With PBEsol, we obtain for cubic V6InSb (vanadium indium antimonide) [Pm-3] a lowest optical phonon at the zone centre (negative if imaginary) of 95.48 cm⁻¹. With SevenNet-l3i5 (machine-learned potential), we obtain for ilmenite-type sodium manganese trichloride ((11-20) plane strained biaxially by +3%, remaining dimensions unchanged) (remark: without LO-TO splitting) a highest zone-center phonon frequency of 224 cm-1. With r2SCAN, we obtain for Ca2HFCl2 [P-4m2] a lowest optical phonon at the zone centre (negative if imaginary) of 143.5 cm⁻¹, a mean electronic relative permittivity of 3.200, a long-wavelength refractive index (mean over directions) of 1.789 and a birefringence (extraordinary less ordinary index) of -0.001. Calculations on tetragonal intermetallic Zr3Zn [I4/mmm] with r2SCAN yield a calculated band gap of 0.00 eV. With PBEsol, we obtain for orthorhombic intermetallic Cr8NiPd [Cmmm] (remark: doubtful) a volume of 11.5 Å³/atom. With PBEsol, we obtain for tetragonal MgAl2Te4 (magnesium aluminum telluride) [I422] (remark: without LO-TO splitting) a highest zone-center phonon frequency of 339 cm-1. With HSE06, we obtain for orthorhombic ordered Cs0.5Rb0.5LiHgTe2 [Cmm2] (remark: doubtful: it includes the strain energy of another functional's geometry) an energy of mixing from CsLiHgTe2 and RbLiHgTe2 in the Cmme structure of 1.247 meV/atom. Calculations on monoclinic Pt1 S1 Se1 [C2/m] ((100) plane strained biaxially by +2.4%, remaining dimensions unchanged) with DD-RSH-CAM yield a calculated band gap of 1.06 eV. Calculations on cubic intermetallic PtIrAl2 [Fm-3m] with GAM yield a formation energy of -0.80 eV/atom. With GW (G0W0@r2SCAN), we obtain for trigonal Bi1 Ge1 Te3 [P-31m] a calculated band gap of 0.86 eV. Calculations on tetragonal intermetallic PtZn2In [I-4m2] (keeping the PtAu2In lattice) with HSE06 yield a calculated band gap of 0.00 eV. Calculations on Nb2VAlN2 [Imm2] with PET-OMat-S (machine-learned potential) yield a shear modulus (Hill average) of 86.16 GPa, a Young's modulus (Hill average) of 225.6 GPa, a Poisson's ratio (Hill average) of 0.309, a longitudinal speed of sound in a polycrystal of 7.002 km/s, a transverse speed of sound in a polycrystal of 3.680 km/s and an elastic Debye temperature of 525.3 K. Calculations on tetragonal germanium carbide [P4_2/mnm] with HISS yield a calculated band gap of 3.41 eV. Calculations on tetragonal SnZn4Se5 (tin zinc selenide) [I-4] with MACE-MPA-0 (machine-learned potential) (remark: without LO-TO splitting) yield a highest zone-center phonon frequency of 190 cm-1. Calculations on trigonal Cd6 S5 Se1 [P31m] with SevenNet-0 (machine-learned potential) yield an elastic constant C44 of 11.61 GPa, a Poisson's ratio (Hill average) of 0.376, a longitudinal speed of sound in a polycrystal of 3.796 km/s, a transverse speed of sound in a polycrystal of 1.695 km/s and an elastic Debye temperature of 190.2 K. Calculations on monoclinic potassium hydrosulfide [P2_1/m] ((001) in-plane biaxial strain of +2.4%) with PBEsol (remark: without LO-TO splitting) yield a highest zone-center phonon frequency of 2554 cm-1. With MN15-L, we obtain for Pt3Au2Cu [P-3m1] (-1% uniaxial strain along [1-100]) a density of states within about 0.2 eV of the Fermi level of 0.451 states/eV per atom. With HSE06+D3, we obtain for 3R-molybdenum disulfide [R3m] (sheared by +1.2% between the [1-100] and [0001] axes) a calculated smallest direct gap of 2.287 eV, an energy relative to the unstrained cell of 0.118 meV/atom and a shear stress of 0.167 GPa. Calculations on tetragonal ScGaAlN3 (scandium gallium aluminum nitride) [I4mm] with PET-OMat-S (machine-learned potential) yield a bulk modulus of 210 GPa. With rVV10, we obtain for cubic helium [Pm-3n] (remark: doubtful: two programs disagree under rVV10) a volume of 15.6 Å³/atom. Calculations on cubic FrNbN2 (francium niobium nitride) [Fd-3m] with M08-SO yield a calculated smallest direct gap of 4.729 eV. With PBEsol, we obtain for monoclinic Sr2YBiO6 (strontium yttrium bismuth oxide) [C2/m] a transverse speed of sound in a polycrystal of 3.085 km/s and an elastic Debye temperature of 417.9 K. Calculations on tetragonal intermetallic Zr4CuZn [P4/mmm] with MACE-MPA-0 (machine-learned potential) (remark: without LO-TO splitting) yield a highest zone-center phonon frequency of 180 cm-1. Experimentally, S (Fddd) has a volume of 25.78 Å³/atom (diffraction). With r2SCAN+D3(BJ), we obtain for orthorhombic sulfur [Cmme] a volume of 24.3 Å³/atom.